IrRh (#59) by r²SCAN => room-temperature resistivity 6.5 μΩ cm
Ca₂YSe₃ (#12) by HSEsol => volume 24.3 Å^3/atom
WTe₃Se₈ (#166) by r²SCAN+rVV10 => volume 27.2 Å^3/atom
Mg3HgO4 (Pmmm) by r²SCAN => hole effective mass mh* harmonically averaged over directions 1.057 m_0
LaCeIr₂Ga₆ (#38), (001) in-plane biaxial strain of +1% by GGA-PBEsol (remark: without LO-TO splitting) => highest-frequency Γ mode without LO–TO splitting 258 1/cm
Zn₃N₂ (trizinc dinitride) (#194) by r²SCAN50 => calculated bandgap 3.38 eV [experiment: Zn3N2 (cubic anti-bixbyite, Ia-3): band gap 1.2 eV (film, optical transmittance and reflectance)]
ordered ZnS₀.₅Te₀.₅ (#122) by r²SCAN => volume 23.7 Å^3/atom
HfV₃N₄ (#25) by rSCAN (remark: doubtful: it includes the strain energy of another functional's geometry) => enthalpy of formation -1.38 eV/atom
Ga₂Al₂N₃P (#156) by r²SCAN+SOC => volume 12.8 Å^3/atom
Mg7In (Fm-3m) by LDA => enthalpy of formation -0.04 eV/atom
CaMgBiI (#166) by LDA => lowest zone-center optical phonon frequency (negative if imaginary) 34.97 1/cm
ordered In₀.₂₅Ga₀.₅Al₀.₂₅P (#111), (001) in-plane biaxial strain of -0.5% by MS2 => volume 21.7 Å^3/atom